Calculations on AuAlTi2O6 (P4/mmm) (at 12 GPa) with r2SCAN yield an average volume per atom of 10.4 A^3/atom.
Calculations on tetragonal Sc$_5$Co$_4$Pb (P4/mmm, no. 123) with HSE06 (remark: doubtful: it relaxed to a cell whose proportions differ from the given one's by over 8%) yield an average volume per atom of 18.1 A^3/atom.
Calculations on monoclinic AuNiS$_2$ (C2/c, no. 15) with r2SCAN yield an average volume per atom of 17.2 A^3/atom.
With r2SCAN, we obtain for cubic CdO (Fm-3m, no. 225) (-1% biaxial strain in the (001) plane) an average volume per atom of 12.9 A^3/atom. In experiments on unstrained CdO (Fm-3m), the volume is 12.94 Å³/atom (diffraction).
Calculations on cabriite (Pd$_2$CuSn) with PET-MAD-S 1.6 (machine-learned potential) yield an average volume per atom of 15.5 A^3/atom.
With MACE-MPA-0+D3(BJ) (machine-learned potential), we obtain for tetragonal CH$_4$N$_2$Se (P4/nmm, no. 129) (remark: doubtful: it relaxed to a cell whose proportions differ from the given one's by over 8%) an average volume per atom of 11.9 A^3/atom.
Calculations on BaCo3Cu2 (P6/mmm) with HSE06 yield an average volume per atom of 17.2 A^3/atom.
With r²SCAN+D3(BJ), we obtain for 2H-NbSe$_2$ (+1% uniaxial strain along [11-20]) an average volume per atom of 22.4 A^3/atom. Measurements on unstrained NbSe2 (P63/mmc) find a volume of 21.44 Å³/atom (diffraction).
With PBEsol, we obtain for rhombohedral Ti$_3$TaC$_2$N$_2$ (R-3m, no. 166) (+0.75% biaxial strain in the (10-10) plane) an average volume per atom of 10.0 A^3/atom.
With WC, we obtain for Mg2Hg4SSe5 (P3m1) an average volume per atom of 27.5 A^3/atom.
With PET-OMat-S (machine-learned potential), we obtain for orthorhombic YScInN$_3$ (Imm2, no. 44) (-1.5% uniaxial strain along [001]) an average volume per atom of 13.0 A^3/atom.
Calculations on Ca7Sb3O2 (I4/mmm) with MS-PBEl yield an average volume per atom of 25.3 A^3/atom.
With MACE-MPA-0 (machine-learned potential), we obtain for rhombohedral MnNiF$_6$ (R-3, no. 148) an average volume per atom of 12.2 A^3/atom.
With HISS, we obtain for orthorhombic AlCo (Pnma, no. 62) an average volume per atom of 11.3 A^3/atom.
With PET-OMat-S (machine-learned potential), we obtain for Tc3Si2Te6 (P-31c) an average volume per atom of 23.9 A^3/atom.
With r2SCAN, we obtain for rhombohedral PbCdS$_2$ (R-3m, no. 166) (at 1.5 GPa) an average volume per atom of 22.9 A^3/atom.
Calculations on tetragonal Li$_2$RaGeSe$_4$ (I-42m, no. 121) with PET-MAD-S 1.6 (machine-learned potential) yield an average volume per atom of 27.4 A^3/atom.
With PBEsol, we obtain for Ni3Sn (P63/mmc) (at 8 GPa) an average volume per atom of 12.0 A^3/atom. Measurements on Ni3Sn (P63/mmc) at ambient pressure find a volume of 12.89 Å³/atom (diffraction).
Calculations on orthorhombic TiV$_5$ (Cmmm, no. 65) with PBEsol yield an average volume per atom of 13.5 A^3/atom.
With HSE06, we obtain for columbite-type SnO$_2$ an average volume per atom of 11.8 A^3/atom. Measurements on SnO2 (P42/mnm) find a volume of 11.97 Å³/atom (diffraction).
Calculations on hexagonal SiO$_2$ (P6$_3$22, no. 182) (-2.4% uniaxial strain along [11-20]) with non-SCC DFTB (tight binding) yield an average volume per atom of 14.3 A^3/atom. When unstrained SiO2 (P3121) is measured, the volume is 12.62 Å³/atom (diffraction).
Calculations on triclinic C$_8$H$_6$F$_4$ (P-1, no. 2) with rVV10 yield an average volume per atom of 9.3 A^3/atom.
Calculations on SnTe2 (Fd-3m) with r2SCAN yield an average volume per atom of 33.7 A^3/atom.
Calculations on MgSc2SiO6 (R-3) with MACE-MPA-0 (machine-learned potential) yield an average volume per atom of 10.2 A^3/atom.